According to HSE06@PBE, orthorhombic magnesium germanium nitride in Pna2_1, #33 (+0.75% uniaxial strain along [001]) has a theoretical smallest direct gap of 4.096 eV. Measurements on MgGeN2 (Pna21) find a band gap of 4.28 eV (film, optical transmittance).

According to PBE, alpha-gallium(III) nitride has a theoretical smallest direct gap of 1.740 eV. In experiments on GaN (P63mc), the band gap is 3.4 eV (wurtzite, at Γ).

At the r2SCAN level, GeSiO4 in Pmn21 (+3% shear strain between [001] and [100]) shows a theoretical smallest direct gap of 3.875 eV.

According to PBE0@PBE, Al4Te2SeS in P3m1 (-1.6% biaxial strain in the (0001) plane) has a theoretical smallest direct gap of 2.678 eV.

At the WC level, InSc2YN4 in R-3m, #166 (-1% biaxial strain in the (10-10) plane) shows a theoretical smallest direct gap of 1.466 eV.

At the HSE06@PBE level, AlGaN2 in P3m1, #156 (+2.4% biaxial strain in the (0001) plane, other dimensions held) shows a theoretical smallest direct gap of 3.536 eV.

According to HSE06, TaBiCs4Cl12 in P-3m1, #164 has a theoretical smallest direct gap of 2.331 eV.

According to r2SCAN0, Ti2SrPbO6 in P4mm, #99 has a theoretical smallest direct gap of 4.821 eV.

At the HSE06@PBE level, SnMg2SiN4 in C2, #5 shows a theoretical smallest direct gap of 3.547 eV.

At the PBEsol level, GeSi5N8 in R-3m, #166 (-3% biaxial strain in the (0001) plane) shows a theoretical smallest direct gap of 2.596 eV.

At the mBJ level, GaBiO3 in I4/mcm, #140 shows a theoretical smallest direct gap of 2.603 eV.

At the r2SCAN level, Nb2YLaO8 in P2, #3 shows a theoretical smallest direct gap of 4.056 eV.

According to PBE, Ge2Si3O10 in C2, #5 (+1% biaxial strain in the (001) plane, other dimensions held) has a theoretical smallest direct gap of 4.343 eV.

According to r2SCAN, Pb2HfTiO6 in Pmm2 has a theoretical smallest direct gap of 2.769 eV.

According to PBEsol, Zn5CdMg2O8 in Cm, #8 (+1% biaxial strain in the (001) plane, other dimensions held) has a theoretical smallest direct gap of 0.800 eV.

At the PBEsol+U level, ZnHgCdTe3 in Imm2, #44 (+3% biaxial strain in the (001) plane, other dimensions held) (remark: doubtful: the gap is so narrow that the bands may be crossed or inverted) shows a theoretical smallest direct gap of 0.064 eV.

At the PBE0@PBE level, KO3Br in R3m, #160 (+2.4% uniaxial strain along [1-100]) shows a theoretical smallest direct gap of 6.302 eV.

At the r2SCAN level, WMoS2Se2 in P-3m1 (+0.5% uniaxial strain along [1-100]) shows a theoretical smallest direct gap of 1.347 eV. Experiment gives WMoS2Se2 (alloy, P63/mmc) an optical gap of 1.74 eV (nanostructure, UV-Vis absorbance).

At the HSE06@PBE level, antifluorite Li2S in Fm-3m (-1% biaxial strain in the (001) plane) shows a theoretical smallest direct gap of 5.475 eV.

At the PBEsol level, PtK2C2 in P-3m1, #164 (-1% biaxial strain in the (0001) plane) shows a theoretical smallest direct gap of 0.934 eV.

According to LDA, Sn3ZnO4 in I4mm, #107 has a theoretical smallest direct gap of 1.828 eV.

At the rVV10 level, Mo2STe3 in P3m1, #156 (remark: doubtful: the gap is so narrow that the bands may be crossed or inverted) shows a theoretical smallest direct gap of 0.408 eV.

According to HSE06@PBE, BiNaO2 in C2/m, #12 has a theoretical smallest direct gap of 2.589 eV.

At the HSE06@PBE level, cristobalite-type boron phosphate (+1.5% biaxial strain in the (001) plane) shows a theoretical smallest direct gap of 9.640 eV.

According to PBEsol, SnHfPb2O6 in P4/mmm, #123 (at 5 GPa) has a theoretical smallest direct gap of 2.467 eV.

According to PBE, MoW2O9 in Cmmm, #65 (-1% biaxial strain in the (001) plane) has a theoretical smallest direct gap of 1.067 eV.

According to PBE0, Ba4GeBr4 in P-43m, #215 has a theoretical smallest direct gap of 1.184 eV.

At the PBE level, beta-CdP2 in P43212 shows a theoretical smallest direct gap of 1.647 eV. Experiment gives CdP2 (P43212) a band gap of 2.02 eV (single crystal, 293 K).

According to PBE, tetragonal PbTiO3 in P4mm (+3% uniaxial strain along [001], other dimensions held) (remark: doubtful: it relaxed to a cell whose proportions differ from the given one's by over 8%) has a theoretical smallest direct gap of 2.833 eV.

At the HSE06@PBE level, a sheet of W3S4Se2 shows a theoretical smallest direct gap of 2.451 eV.

At the PBE0 level, K2Ge2Se5 in P2_1/m, #11 (+4.5% shear strain between [001] and [010]) shows a theoretical smallest direct gap of 3.559 eV.

At the HSE06@PBE level, Cd3TeO6 in P21/c shows a theoretical smallest direct gap of 2.220 eV.